Compound, Space group, Case, Theory, Calculated energy gap [eV], experimental value
CdHg3Mg4S2Se6, Cm, -, WC, 0.5, -
Cs2Ga2OP2, C2/m, -, r2SCANh, 2.1, -
(010) Cd2Mg2STe3 surface, Cm, slab thickness = 8.9 Å, TASK, 3.4, -
C54 TiGe2, Fddd, "(001) surface, 6.5 Å film", DFT (PBEsol), 0.0, "bulk TiGe2 (Fddd): band gap 0 eV (metallic, no gap)"
(100) MgTe3Zn2 surface, I-4m2, slab thickness = 8.7 Å, WC, 1.9, -
NaLiTe, Pnma, "(010) surface, 6.8 Å film", GW (G₀W₀@PBEsol), 3.8, -
(11-20) CdPb3Te4 surface, R-3m, slab thickness = 4.5 Å, HSE06 hybrid DFT, 1.7, -
Ba4Li6N8NbTa, C2, -, MS0, 2.8, -
NiSnSb, R-3m, "(0001) surface, 7.0 Å film", r2SCAN meta-GGA, 0.0, -
AlCo6Fe5, C2/m, -, r2SCAN meta-GGA, 0.0, -
(001) Mo surface, Pm-3n, slab thickness = 8.1 Å, HSE06 hybrid DFT, 0.0, "bulk Mo (Im-3m): band gap 0 eV (a metal, no gap)"
Al5Rh4Ta, P4/mmm, -, HSE06 hybrid DFT, 0.0, -
(100) CdCu2S4Si surface, I-42m, slab thickness = 8.1 Å, HSE06 hybrid DFT, 1.3, "bulk CdCu2S4Si (Pmn21): optical gap 2.52 eV (at an unstated temperature, by diffuse reflectance spectroscopy)"
V4W5, I4/mmm, -, HSE06 hybrid DFT, 0.0, -
C3O2Ti6, C2/m, -, PBEsol+DMFT, 0.0, -
IrGe2, Fm-3m, "(110) surface, 12.5 Å film", HSE06 hybrid DFT, 0.0, -